Computed values

| Compound | Space group | System | Functional | Remark | Result | experiment |
|---|---|---|---|---|---|---|
| fcc Ag | - | neutral vacancy, supercell size: 27 atoms, reference: pure elements | EAM (force field) | - | formation energy 1.13 eV | Ag (fcc, Fm-3m): vacancy formation energy 1.1 eV |
| monoclinic Cr3Se4 | - | - | DFT-PBE | - | total magnetic moment per atom 1.43 μ_B/atom | - |
| HfZrC2 | R-3m | - | DFT-PBE | - | E_form -0.97 eV per atom | - |
| orthorhombic Hf2Ti2NbN5 | No. 44 | neutral hafnium on the niobium site, supercell of 50 atoms | DFT-PBEsol | - | N(E) within ~0.4 eV of EF 0.398 states/eV per atom | - |
| monoclinic Mg2ZnO3 | No. 12 | (001) surface, 11.3 Å thin film | DFT-PBEsol | - | electron affinity 3.67 eV | - |
| monoclinic SiGe5N8 | No. 6 | neutral nitrogen vacancy (site 1 of 8), supercell of 28 atoms | PBE+D3 | - | total spin magnetic moment of the cell 0.907 μ_B; largest atomic spin magnetic moment 0.235 μ_B | - |
| monoclinic Pt6NiPdSi8 | No. 6 | - | revPBE | - | N(E) within ~0.4 eV of EF 0.270 states/eV per atom | - |
| layered LiNbO2 | - | fluorine incorporated on the oxygen sublattice, on 1 of 16 sublattice sites | r2SCAN+D3(BJ)-ATM | - | substitution energy E_sub 1.94 eV | - |
| IrO2 | - | (100) thin film, approximately 11 Å thick | DFT-PBEsol | - | electron work function 6.16 eV | - |
| IrCo2Ni3Al6 | Fmmm | Rh substituting for Ni (8-fold site), 1 in 6 | PET-OMat-S (machine-learned potential) | - | substitution energy E_sub -0.80 eV | - |
| rhombohedral Hf3Zr2N5 | No. 166 | - | MACE-MPA-0 (machine-learned potential) | - | isotropic shear modulus μ (Hill approximation) 127.5 GPa; Young's modulus (Voigt–Reuss–Hill average) 330.0 GPa; elastic constant C11 430.4 GPa; elastic constant C12 175.6 GPa; elastic constant C13 197.1 GPa; elastic constant C33 405.0 GPa | - |
| orthorhombic K3Ca2SbO6 | No. 70 | neutral potassium vacancy (site 2 of 2), supercell size: 24 atoms, reference: pure elements | PET-OMat-S (machine-learned potential) | - | formation energy 2.70 eV | - |
| B2 TiZn | - | - | DFT-PBEsol | - | unit cell dimension a 3.100 Å; crystallographic density Dx 6.313 g/cm3; mean nearest-neighbour (NN) spacing 2.685 Å; min. internuclear distance 2.685 Å | a = 3.146 Å (B2 (CsCl type)) |
| Ga3AlN4 | P-43m | neutral Ga-on-Al antisite, 32-atom cell | AM05 | - | theoretical largest eigenvalue gap in the neighborhood of the Fermi level 2.355 eV; theoretical occupied-unoccupied gap 2.355 eV | Al0.25Ga0.75N (alloy, amorphous): optical gap 4.1 eV (film, from transmission cutoff near 300 nm, UV-visible transmission) |
| orthorhombic CoB | No. 62 | iron incorporated on the cobalt sublattice, x_Fe = 6.25% | DFT-PBE | doubtful | N(E) within ~0.4 eV of EF 0.380 states/eV per atom | - |
| hexagonal TaWS4 | No. 187 | neutral tungsten vacancy, supercell of 24 atoms | PBE+D3(BJ) | - | average nearest-neighbor outward relaxation at the defect site 0.037 Å; maximum host-atom displacement 0.085 Å | - |
| rhombohedral RbBe2BO3F2 | No. 155 | neutral fluorine vacancy, supercell size: 36 atoms, reference: pure elements | AM05 | doubtful: it includes the strain energy of another functional's geometry | formation energy 6.64 eV | - |
| ZrTiO4 | C2/m | (100) surface, 12.1 Å film | MACE-MPA-0+D3(BJ) (machine-learned potential) | - | surface energy σ 0.96 J/m^2 | - |
| hexagonal MoN | No. 194 | niobium incorporated on the molybdenum sublattice (site 2 of 2), on 1 of 16 sublattice sites | DFT-PBE | - | substitution energy E_sub -1.44 eV | - |
| rhombohedral MgZn4O5 | No. 160 | neutral zinc vacancy (site 1 of 4), supercell size: 30 atoms, reference: pure elements | MACE-MPA-0+D3(BJ) (machine-learned potential) | - | formation energy 5.05 eV | - |
| L12 LiAu3 | - | - | DFT-PBEsol | - | average electron speed at the Fermi level 8.098 10⁵ m/s | - |
| rutile TiO2 | No. 136 | (100) surface, 4.6 Å thin film | DFT-PBEsol | - | VBM depth below vacuum 8.01 eV | TiO2 (P42/mnm): ionisation energy 7.36 eV (single crystal, (001) face, photoelectron spectroscopy) |
| CdZnPF | P-6m2 | Ge substituting for P, 1 in 8 | DFT (LDA) | - | N(E) within ~0.4 eV of EF 0.136 states/eV per atom | - |
| hexagonal PtAg | No. 187 | (11-20) surface, 7.0 Å thin film | DFT-PBE | - | surface energy σ 1.34 J/m^2 | - |
| tetragonal MoGaAs | No. 107 | (100) surface, 6.6 Å thin film | DFT-r2SCAN | - | electron work function 4.50 eV | - |
| Sc4Sb4Se8Te3S | - | freestanding sheet | PET-MAD-S 1.6+D3(BJ) (machine-learned potential) | doubtful: the cell and its end members may not have kept one structure | ΔE_mix vs. isostructural 2D ScSbSe2Te and 2D ScSbSe2S -4.122 meV atom⁻¹ | - |
| trigonal Cd3SeTe2 | No. 156 | chlorine incorporated on the selenium sublattice (site 1 of 2), on 1 of 6 sublattice sites | DFT-PBEsol | doubtful: the moment doesn't fit the electron count, so bands are partly filled on this k-mesh | theoretical occupied-unoccupied gap 0.000 eV | - |
| orthorhombic LiAgF2 | No. 31 | - | DFT-PBE | - | mean atomic volume 13.5 Å3/atom | - |
| rhombohedral HgSiCSe | No. 160 | freestanding sheet, 1L | PBE+D3(BJ) | - | E_form 0.76 eV per atom | - |
| monoclinic HfZrBr4Cl4 | No. 3 | - | DFT-r2SCAN | doubtful: it includes the strain energy of another functional's geometry | mixing enthalpy with respect to P2 HfZrCl8 and P2 HfZrBr8 0.102 meV atom⁻¹ | - |
| α-CdSO4 | - | (100) surface, 6.6 Å thin film | HSE06@PBE | - | theoretical minimum direct energy gap 4.939 eV | - |
| orthorhombic Ga4AlP5 | No. 44 | - | PBE+D4 | doubtful: it includes the strain energy of another functional's geometry | E_form -0.47 eV per atom | - |